We ran DFT (r2SCAN) on tetragonal Cs2RbLuH6 (space group #87) and found that its crystallographic density Dx is 3.95 g cm⁻³, its energy above the lowest-energy combination of other phases is 36 meV per atom and its cohesive energy is 2.44 eV atom⁻¹.
We ran DFT (r2SCAN) on triclinic LaYB2O6 (space group #2) and found that its enthalpy of formation is -3.33 eV atom⁻¹.
When the point defect Ni_Cu in tetragonal Cu2MgSnTe4 (space group #121) is calculated with the study of a defect (r2SCAN+rVV10, along one configuration coordinate), the room-temperature linewidth of the acceptor emission band is 0.15 eV.
When monoclinic K2ZnZrS4 (space group #8) is calculated with hybrid DFT (HSE06), the calculated band gap is 1.91 eV.
When the (001) face of tetragonal Cs2MgZnAs2 (space group #115) is calculated with band alignment in G0W0 (on r2SCAN's bands), the quasiparticle ionisation energy (IE) from G_0W_0 is 1.94 eV and the G0W0 electron affinity of the most stable surface is 0.41 eV.
We ran r2SCAN+rVV10 on tetragonal KTh2ONF4 (space group #119) and found that its crystallographic density Dx is 7.06 g cm⁻³ and its cohesive energy is 6.50 eV atom⁻¹.
We ran r2SCAN+rVV10 on trigonal ZnSe (space group #164) and found that its atomic volume is 33.4 Å³/atom. Experiment gives ZnSe (F-43m) a volume of 22.76 Å³/atom (diffraction).
When BaSrIr (space group P21/m) is calculated with vdW-DF-cx, the magnetization M is 0.00 μB per atom.
We ran DFT (r2SCAN) on monoclinic GaAl3O6 (space group #8) and found that its atomic volume is 9.6 Å³/atom.
We ran DFT (PBEsol) on rhombohedral PdPt3Sc4O14 (space group #166) and found that its calculated Eg^dir is 1.78 eV.
When glaserite K3Na(SO4)2 is calculated with DFT (r2SCAN), the crystallographic density Dx is 2.73 g cm⁻³, the energy above the lowest-energy combination of other phases is -4 meV per atom and the cohesive energy is 4.34 eV atom⁻¹. When it is measured, the density is 2.7 g/cm³ (glaserite (aphthitalite)).
When KTi20O8N16 (space group P-3m1) is calculated with DFT (r2SCAN), the rigidity modulus is 57 GPa and the Young's modulus (Y) is 144 GPa.
When tetragonal Er5Pd2Au (space group #130) is calculated with DFT (r2SCAN), the rigidity modulus is 16 GPa and the Young's modulus (Y) is 44 GPa.
We ran r2SCAN+rVV10 on tetragonal ScO(NO3) (space group #79) and found that its crystallographic density Dx is 2.84 g cm⁻³ and its cohesive energy is 5.17 eV atom⁻¹.
When triclinic Fe11Ti(PO4)8 (space group #2) is calculated with r2SCANh, the r²SCANh bandgap Eg is 1.52 eV.
We ran hybrid DFT (HSE06) on wurtzite-derived MnGeN2 and found that its largest local moment is 4.01 Bohr magnetons, its magnetisation μ0M is 0.00 T and its ferromagnetic stabilization energy relative to the lowest competing magnetic order is -163 meV per magnetic atom. Experiment gives it an ordered moment of 3.5 μB (for Mn, 298 K).